First-principles data

A (131) slab of Ti2ZrSb (Cmcm) was studied in r2SCAN, where its surface energy equals 1.51 J/m².
Within HSE06, SnLa2O (P4/nmm) is found to have a V/N of 30.5 A^3/atom.
Within PBEsol, cubic perovskite NbBaO3 (Pm-3m) is found to have a resistivity ρ at 300 K of 8.6 μΩ·cm.
Within r²SCAN+D4, mercury(I) nitrite (HgNO2) (P21/c) is found to have a V/N of 16.6 A^3/atom.
Within phonons alone in r²SCAN, at 300 K, CuNbGe (P4/nmm) is found to have an electron MFP at 300 K (r²SCAN, incl. SOC correction if any) of 14.8 nm and a ρph(300 K) from r2SCAN with any SOC correction of 28.34 μΩ·cm.
ZrHfSb (Pnma) was studied in r2SCAN, where its density equals 9.72 g/cm³, its formation energy with respect to competing phases equals 3 meV/atom, its energy of cohesion equals 5.51 eV per atom and its D(EF) equals 0.75 per eV per atom.
Within r2SCAN, quadruple perovskite Fe4Cu3LaO12 is found to have a largest atomic magnetic moment of 3.37 μ_B, a magnetization of 0.82 T, an absolute value of the spin polarization at EF of 93 % and an energy by which FM order is favored over the best competing order of 19 meV per magnetic atom. In experiments on Fe4Cu3LaO12 (Im-3), the ordered moment is 4.03 μB (for Fe, 50 K, neutron powder diffraction).
InPt2Se3 (P-3m1) was studied in r²SCAN+rVV10, where its modulus of rigidity equals 31 GPa and its modulus of elasticity in tension equals 80 GPa.
A (112) slab of AlPu2Si2 (Immm) was studied in r2SCAN, where its workfunction equals 3.64 eV.
thulium orthoferrite (TmFeO3) (Pnma) was studied in r2SCAN (remark: 4f moments left out), where its largest atomic magnetic moment equals 3.79 μ_B, its magnetization equals 0.00 T and its energy by which FM order is favored over the best competing order equals -278 meV per magnetic atom. In the lab, it shows a saturation magnetisation of 0.0141 T (orthoferrite, weak net moment of canted antiferromagnet).
strontium zincate (SrZnO2) (Pnma) was studied in Boltzmann equation in r²SCAN, where its relative coherence contribution to the lattice thermal conductivity at 300 K (BTE, r2SCAN) equals 6.28 %, its κph anisotropy ratio (max/min, 300 K, r2SCAN-BTE) equals 1.67, its lowest directional κL at 300 K (r2SCAN, phonon BTE) equals 3.90 W m⁻¹ K⁻¹, its mean relative phonon linewidth at 300 K (BTE, r2SCAN) equals 2.70 % and its directionally averaged lattice contribution to the thermal conductivity at 300 K (DFT, r2SCAN) equals 5.23 W m⁻¹ K⁻¹.
A (0001) slab of SrGeTeO6 (P312) was studied in r2SCAN, where its surface energy equals 1.05 J/m².
DyO(NO3) (Pcca) was studied in r²SCANh, where its density equals 5.72 g/cm³ and its formation energy with respect to competing phases equals -18 meV/atom.
MgGa2Te4 (I-4) (temperature: 300, grain: 20, mass of: Mg, mass: 112.4) was studied in Boltzmann equation in r²SCAN, with Mg's mass set to 112.4, where its Tr(κph)/3 at T = 300 K from the phonon Boltzmann equation at the r2SCAN level, with one atomic species assigned a different mass equals 3.57 W m⁻¹ K⁻¹, its lattice thermal conductivity along the most conductive direction at 300 K (BTE, r2SCAN, atomic mass of one element changed) equals 4.16 W m⁻¹ K⁻¹, its lowest directional κL at 300 K (r2SCAN, phonon BTE, mass of one element altered) equals 3.28 W m⁻¹ K⁻¹, its ratio of maximum to minimum directional lattice thermal conductivity at 300 K from the Boltzmann transport equation with r2SCAN and an altered atomic mass for one element equals 1.27, its direction-averaged κL at 300 K without isotope scattering (r2SCAN phonon BTE, modified atomic mass for one element) equals 3.64 W m⁻¹ K⁻¹ and its average frequency-normalised phonon broadening at 300 K from Boltzmann transport in r2SCAN with a modified mass for one element equals 0.94 %.
A (01-11) slab of In2Li7 (P-3m1) was studied in r2SCAN, where its surface energy equals 0.63 J/m².
Within r2SCAN, Zn9Pd4 (I-42m) is found to have a width of the energy window where the principal components of Re ε differ in sign of 0.00 eV, a metric chroma (C*) of 4, a CIE L* of 79, an a* of 1, a b* (yellowness/blueness) of 4 and a smallest principal value of ħω_p of 4.68 eV.